DFT results

monoclinic Pt3Si (010), thickness t = 3.9 Å by GGA-PBEsol -> surface energy 2.01 J/m2
tetragonal CuAlTe2 (copper aluminum ditelluride) in I-42d, No. 122, Ag substitutional on Cu, 1 out of 8 by OFR2 (remark: doubtful: it includes the strain energy of another functional's geometry) -> substitution energy 0.09 eV
monoclinic Ca5Pt2 (001) in C2/c, No. 15, thickness t = 7.5 Å by r2SCAN+SOC -> work function 2.83 eV
tetragonal NbCuAl2 in P4/mmm, No. 123, Pd substitutional on Cu, 1 out of 8 by HSE06 hybrid DFT -> density of states within about 0.4 eV of the Fermi level 0.231 states/eV per atom
orthorhombic TiCo6Al5 in Cmmm, No. 65 by HSE12 -> calculated band gap 0.00 eV
tetragonal NaTaN2 in I-42d, No. 122, Si substitutional on N, 1 out of 16 by HSE06 hybrid DFT (remark: doubtful) -> calculated widest gap near the Fermi level 1.184 eV
tetragonal Ag2CdSiTe4 (100) in I-42m, No. 121, thickness t = 12.5 Å by HSE06 hybrid DFT -> electron affinity 4.33 eV
tetragonal MgCdIr2Rh2Al2 in P-4m2, No. 115 by DFT-LDA (remark: doubtful) -> density of states within about 0.4 eV of the Fermi level 0.376 states/eV per atom
WReS4 in Cm, sheet, 2 layers by r2SCAN+D3(BJ) -> cleavage energy 0.48 J/m2
trigonal TiPt3Se8 in P-3m1, No. 164, neutral antisite Se on the Pt sublattice (site 2 of 2), 36-atom host supercell by optB88-vdW -> density of states within about 0.4 eV of the Fermi level 0.292 states/eV per atom
tetragonal Ag2ZnAlTe4 in I-4, No. 82, Sn substitutional on Al, 1 out of 4 by rMS-RPBEl -> density of states within about 0.4 eV of the Fermi level 0.459 states/eV per atom
Ga3N2P in Cmc21 by MACE-MPA-0 (machine-learned potential) -> energy of formation -0.29 eV/atom
rhombohedral V3PO7 (11-20) in R3m, No. 160, thickness t = 8.0 Å by r2SCAN+D3(BJ)-ATM -> ionization energy 4.60 eV
LiAuP2 in C2/m, (010) surface, 14.5 Å film by HSEsol -> calculated band gap 0.00 eV
tetragonal Rb2NiBr5 (100) in I4mm, No. 107, thickness t = 11.1 Å by r2SCAN+rVV10 (remark: doubtful: it includes the strain energy of another functional's geometry) -> surface energy 0.20 J/m2
antiperovskite La3InN in Pm-3m, No. 221 by GGA-PBEsol -> density of states within about 0.4 eV of the Fermi level 0.572 states/eV per atom
TiNiGe in Pnma, (010) surface, 5.6 Å film by r2SCAN meta-GGA -> work function 4.59 eV
rhombohedral KAgF6 in R-3m, No. 166 by PBEsol+D3(BJ) -> calculated widest gap near the Fermi level 1.309 eV, calculated gap between filled and empty levels 1.309 eV
Ta3Mo3S5NSe6, sheet, far pair by r2SCAN+SOC (remark: doubtful: it includes the strain energy of another functional's geometry) -> interaction energy of the pair (negative for attraction) -0.198 eV
orthorhombic Pb2FeTaO6 (lead iron tantalate) in Amm2, No. 38 by rMS-RPBEl (remark: not the ground state) -> largest spin moment on one atom 4.105 μB; vs experimental value: Pb2FeTaO6 (alloy, R3m): ordered moment 3.08 μB (for Fe, 10 K, neutron powder diffraction)
rhombohedral Ca3LaY3Te8 in R-3m, No. 166, Sc substitutional on Y, 1 out of 6 by GGA-PBEsol -> density of states within about 0.4 eV of the Fermi level 0.335 states/eV per atom
hexagonal Nb2IrAl3 (10-10) in P63/mmc, No. 194, thickness t = 13.4 Å by r2SCAN+SOC -> work function 3.93 eV
rhombohedral InSbSe2 (10-10) in R-3m, No. 166, thickness t = 9.6 Å by DFT-LDA -> electron affinity 4.40 eV
hexagonal La3Au2Ag3 (10-10) in P-62m, No. 189, thickness t = 19.3 Å by GGA-PBEsol -> surface energy 1.17 J/m2